HSE06 run on tetragonal InGa₂BP₄ (P-42m) finished: computed band gap = 1.33 eV
HSE06 run on trigonal PbMg₂Cl₆ (P-31m), strained +1.12% in shear between [1-100] and [11-20] finished: computed band gap = 5.23 eV
r2SCAN0 run on monoclinic AlGaS₂ (Cm) finished: computed band gap = 3.33 eV
HSE06 run on tetragonal BeAu₂SiTe₄ (I-42m) (remark: doubtful) finished: computed band gap = 0.30 eV
PBEsol+SOC run on hexagonal Fe₄SnC₂Se (P-6m2) finished: computed band gap = 0.00 eV
HSE06 run on tetragonal MgBeZn₂Se₄ (I-42m) finished: computed band gap = 3.15 eV
r2SCAN run on hexagonal CaSc₂HfO₆ (P-6m2) (remark: doubtful: the gap is so narrow that the bands may be crossed or inverted) finished: computed band gap = 0.07 eV
HSE06 run on monoclinic BaSrPb₂Se₄ (P2/m) finished: computed band gap = 2.14 eV
DD-r2SCANH run on monoclinic MgZnSSe (Pm), (001)-plane biaxial strain: +1.6%, cell clamped out of plane finished: computed band gap = 3.62 eV
r2SCAN+rVV10 run on trigonal Ni₃CuAl₆ (P3m1), strained +2.25% in shear between [1-100] and [0001] finished: computed band gap = 0.00 eV
DD-r2SCANH run on orthorhombic C₆H₂Br₂N₂O (P2₁2₁2₁) finished: computed band gap = 3.98 eV
HSE06@PBE run on hexagonal Ga₂TeSe (P6₃mc), under biaxial strain of +0.8% in the (0001) plane finished: computed band gap = 0.89 eV [expt.: GaTe0.5Se0.5 (alloy, monoclinic, C2/m): band gap 1.8 eV (nanostructure, photoluminescence)]